Computed values

compound & space group & system & theory & remark & result & experiment \\
\hline
Sc3UCo6Ge2 & P3m1 & +3% biaxial strain in the (0001) plane, other dimensions held & HISS & - & computed band gap 0.0 eV & - \\
BaSrTaNbO$_{6}$ & No. 216 & - & SCAN+rVV10 & - & density of states within about 0.2 eV of the Fermi level 0.257 states/eV per atom & - \\
2H-niobium diselenide & No. 194 & - & rVV10 & doubtful: a label or description may not fit the structure that was computed & formation energy -0.8 eV per atom & - \\
HfTaSiGe & P21/m & - & optB88-vdW & - & volume 17 Å³ per atom & - \\
C$_{16}$H$_{11}$BrO & No. 1 & - & HSE06+D3 & - & computed smallest direct gap 3.168 eV; hole mass (harmonic mean over directions) 3.054 m_e & - \\
A-type lanthanum oxide & - & +5.4% shear strain between [11-20] and [1-100] & HSE06+BSE & doubtful & binding energy of the lowest direct exciton 0.486 eV; refractive index at 589 nm with excitons 2.201 & unstrained La2O3 (P-3m1): refractive index = 2.03 (at 589 nm) \\
MgCu$_{5}$S$_{5}$Se & No. 156 & +1.5% biaxial strain in the (0001) plane & HSE03 & - & computed band gap 0.0 eV & - \\
UPt$_{2}$P$_{2}$ & No. 129 & - & LDA & - & density of states within about 0.2 eV of the Fermi level 2.077 states/eV per atom; spin polarisation near the Fermi level 79.96 %; largest spin moment on one atom 2.083 μB & - \\
AuCd5 & P21/m & - & r2SCAN & - & mean distance from the Cd site to its 12 nearest neighbours 3.119 Å & - \\
BaSrCuP$_{2}$ & No. 36 & +1% biaxial strain in the (001) plane & r2SCAN-L & - & density of states within about 0.2 eV of the Fermi level 0.613 states/eV per atom & - \\
CsMnC3N3 & Fm-3m & - & r2SCAN & - & magnetic moment 0.1 μB per atom & - \\
Li$_{2}$PbGeS$_{3}$Se & No. 8 & Cm order with 50% unlike pairs & SCAN+rVV10 & - & computed band gap 2.2 eV & - \\
anatase-type tin dioxide & No. 141 & - & r2SCAN+rVV10 & - & volume 13 Å³ per atom & SnO2 (P42/mnm): volume = 11.91 Å³/atom (diffraction) \\
RhCo$_{2}$Cu$_{2}$Al & No. 44 & - & r2SCAN+rVV10 & - & magnetic moment 0.7 μB per atom & - \\
Cs$_{3}$RhF$_{6}$ & No. 12 & +1% uniaxial strain along [010] & r2SCAN & - & lattice constant a 11.41 Å; lattice constant b 6.589 Å; lattice constant c 6.854 Å; density 4.785 g/cm³; mean distance to the nearest neighbour 2.288 Å; shortest distance from Rh to its first shell of neighbours 1.994 Å & - \\
CoNi$_{3}$Cu$_{4}$ & No. 115 & - & PET-OMat-S (machine-learned potential) & - & formation energy 0.1 eV per atom & - \\